## Zn3Al [R-3m]
r²SCAN results
formation energy: 0.03 eV atom⁻¹

## Mn3O5(OH) [No. 31]
r2SCAN+U results
formation energy: -1.75 eV atom⁻¹

## Tl2PbO2 [Cmcm]
r2SCAN+rVV10 results
formation energy: -0.90 eV atom⁻¹

## BaAuSb [No. 194]
r²SCAN results
formation energy: -1.08 eV atom⁻¹

## BaCo4InO7 [No. 216]
r2SCAN+U results
formation energy: -1.63 eV atom⁻¹

## Mg5CdS6 [No. 156]
r2SCANh results
formation energy: -1.54 eV atom⁻¹

## potassium tetrachlorochromate(II) [No. 55]
PBE results
formation energy: -1.54 eV atom⁻¹
experimental value: K2CrCl4 (phase not stated): formation enthalpy -303.6 kcal/mol

## SrAu5 [No. 191]
r²SCAN results
formation energy: -0.48 eV atom⁻¹

## CuScSiSe4 [No. 82]
r2SCAN+rVV10 results
formation energy: -0.83 eV atom⁻¹

## cesium sodium yttrium chloride [No. 225]
r2SCAN+rVV10 results
formation energy: -2.54 eV atom⁻¹
experimental value: formation enthalpy -2400 kJ/mol (ideal cryolite (elpasolite), cubic, single crystal, 298 K, solution calorimetry with thermochemical cycle)

## KHgCl3 [No. 123]
r2SCAN+rVV10 results
formation energy: -1.45 eV atom⁻¹
experimental value: KHgCl3 (phase not stated): formation enthalpy -671.1 kJ/mol

## KCo2As2 [No. 139]
r²SCAN results
formation energy: -0.37 eV atom⁻¹

## Co2ZnGa4Ge [No. 12]
r²SCAN results
formation energy: -0.12 eV atom⁻¹

## Sr3Al2Ge2 [No. 71]
PBE results
formation energy: -0.51 eV atom⁻¹

## Ra2SrMoO6 [No. 148]
r²SCAN results
formation energy: -2.82 eV atom⁻¹

## Ba3Ho4O9 [No. 146]
r²SCAN results
formation energy: -3.52 eV atom⁻¹

## Be(HCO3)(OH) [No. 4]
HSE06 results
formation energy: -1.62 eV atom⁻¹

## U2MoB6 [No. 55]
r²SCAN results
formation energy: -0.60 eV atom⁻¹

## (SeCl3)(SO3Cl) [No. 147]
r²SCAN results
formation energy: -0.70 eV atom⁻¹

## Hf5GaTe2 [No. 140]
PBE results
formation energy: -0.44 eV atom⁻¹

## WCoSi [P4122], no spin
r²SCAN results
formation energy: -0.32 eV atom⁻¹

## Al2TeS2 [No. 9]
HSEsol results
formation energy: -0.93 eV atom⁻¹

## NaBeP [No. 62]
r²SCAN results
formation energy: -0.46 eV atom⁻¹

## Y2Al [No. 62]
r²SCAN results
formation energy: -0.34 eV atom⁻¹

## LaRh2Si2 [No. 139]
PBE results
formation energy: -1.07 eV atom⁻¹

## MgTa3C4 [No. 166]
r²SCAN results
formation energy: -0.43 eV atom⁻¹

## NaH2AsO4 [No. 9]
r2SCAN+rVV10 results
formation energy: -1.46 eV atom⁻¹

## B-type Sc2O3 [C2/m]
PBE results
formation energy: -3.47 eV atom⁻¹
experimental value: Sc2O3 (cubic, Ia-3): formation enthalpy -1908.3 kJ/mol (298 K)

## ScTa2Co5B2 [P4/mbm]
r²SCAN results
formation energy: -0.36 eV atom⁻¹

## Na2NiIO6 [No. 5]
r2SCAN+U results
formation energy: -1.09 eV atom⁻¹

## chalcopyrite CuBS2
PBE results
formation energy: -0.35 eV atom⁻¹

## YCo3B [Pm-3m], no spin
r²SCAN results
formation energy: -0.12 eV atom⁻¹